Calculated properties

[N12] kagome-staircase nickel orthovanadate: mean atomic volume = 10.3 Å³ per atom [expt.: volume 10.70 Å³/atom (diffraction)]
[r2SCAN] CdSnPSb [I212121]: Voigt–Reuss–Hill shear modulus = 23.84 GPa, VRH Young's modulus = 61.89 GPa, ν (Hill average) = 0.298, polycrystalline longitudinal sound velocity = 3.946 km/s, transverse elastic wave velocity in the polycrystal = 2.116 km/s, ΘD (elastic) = 226.6 K
[LDA] CaPtCuSi2 [I-4m2]: average DOS within approximately ±0.2 eV of the Fermi level = 0.446 states/eV per atom
[r2SCAN] lonsdaleite (carbon): elastic modulus C44 = 485.8 GPa, maximum phonon frequency at Γ (simulation cell) = 1328 1/cm, ν (Hill average) = 0.064, polycrystalline longitudinal sound velocity = 18.39 km/s, transverse elastic wave velocity in the polycrystal = 12.55 km/s, ΘD (elastic) = 2284 K [expt.: C (Fd-3m): transverse speed of sound 12.35 km/s (295 K, Voigt-Reuss-Hill average of measured elastic constants); C (diamond, Fd-3m): Poisson's ratio 0.07 (298 K), longitudinal speed of sound 17.5 km/s, Debye temperature 1860 K (approximate)]
[SCAN+rVV10] cubic MnRuNiAl intermetallic [F-43m], +2.25% uniaxial deformation along [001], cell otherwise fixed: average DOS within approximately ±0.2 eV of the Fermi level = 0.476 states/eV per atom, ⟨vF⟩ = 1.828 10⁵ m/s, spin polarization ratio near the Fermi energy = 79.01 %, highest spin magnetic moment among all atomic sites = 3.459 Bohr magnetons, E_strained − E_unstrained = 5.960 meV per atom, uniaxial stress (tension positive) = 6.510 GPa
[MGGAC] tetragonal strontium cadmium oxide (Sr4CdO5) [I4/mmm]: computed minimum direct energy gap = 2.689 eV
[r2SCAN+D3(BJ)-ATM] rhombohedral thallium gallium fluoride (TlGaF6) [R-3]: computed minimum direct energy gap = 3.739 eV
[PET-OMat-S (machine-learned potential)] orthorhombic Eu2Rh4AsP3 [Amm2]: mean atomic volume = 17.0 Å³ per atom
[PBEsol] tetragonal ordered MgS0.2Te0.8 [I-4m2] (remark: without LO-TO splitting): ω_max(Γ) = 307 1/cm
[LDA] tetragonal ordered MgTe0.5Se0.5 [P-4m2]: energy relative to the composition-weighted average of MgTe and MgSe in their F-43m forms = 17.80 meV per atom
[HSE06] tetragonal BSi2As [I-42d], at a pressure of 1.5 GPa: computed minimum direct energy gap = 0.594 eV
[r2SCAN0] monoclinic K3GeSe3 [C2/m], under biaxial strain of -1.2% in the (010) plane: computed minimum direct energy gap = 3.758 eV
[r2SCAN+SOC] monoclinic Nb2Ru2CN [Pm]: formation enthalpy = -0.25 eV/atom
[r2SCAN-L] tetragonal calcium ruthenium rhodium germanide (Ca2RuRhGe2) [P-4m2] (remark: doubtful: it includes the strain energy of another functional's geometry): formation enthalpy = -0.67 eV/atom
[LC-ωPBE] Al3PSb2 [P3m1]: computed band gap Eg = 5.44 eV
[HSE06] trigonal Ge5C [P3m1]: average DOS within approximately ±0.2 eV of the Fermi level = 0.071 states/eV per atom